Computed values

BAs, doped with 10^18.75 cm⁻³ Be, grown at 900 °C with anion share 1 / VASP (PBEsol with hybrid band edges) (remark: an upper limit) / log10 of the compensating charge per cm³ 12
La on 3-plane MgS on InP(110) / our DFT code (r2SCAN) / electron barrier -0.367 eV
Mg2Si(100) in Pnma / r²SCAN / barrier to splitting gaseous H2 in r2SCAN 0.77 eV / energy of H2's fragments side by side in r2SCAN 0.34 eV / transition-state energy for splitting H2 in r2SCAN 0.77 eV
Ca2Pd8As in P4/mmm, compare: mixture / LDA / theoretical band gap in LDA 0.00 eV
HfRuP in P-62m, (11-21) surface / PET-MAD (on structures that it relaxed, not DFT) / barrier to splitting gaseous N2 by a learned potential, which relaxed the structures 0.00 eV / barrier to splitting adsorbed N2 by a learned potential, which relaxed the structures 0.49 eV
ilmenite-type TiSnO3 in R-3 / r2SCAN+rVV10 / density 4.68 g/cm³ / energy above competing phases 24 meV/atom / cohesive energy 5.95 eV/atom
NaPdGa in P4/nmm, (001) surface / r2SCAN+rVV10 / work function 2.5 eV
GaAs, doped with 10^20.65 cm⁻³ Mg, grown at 900 °C with anion share 0.7 / VASP (PBEsol with hybrid band edges) / log10 of the holes per cm³ 19.39 / log10 of the compensating charge per cm³ 20.16 / log10 of the solubility per cm³ 19.03 / supersaturation 0.370 eV
B20 RuGe / r²SCAN / net moment 0.0 μB/atom
Li3Sc(BO3)2 in P21/c / r²SCAN / volume 10 Å³/atom; vs expt.: volume 9.69 Å³/atom (293 K, diffraction)
SrPr3Ni4 in P21/m, compare: mixture / GGA-PBEsol (remark: 4f levels left out) / band gap in PBEsol 0.00 eV
NaOH in Pbcm / r²SCAN / volume 9 Å³/atom; vs expt.: NaOH (P21/m): volume 10.98 Å³/atom (diffraction)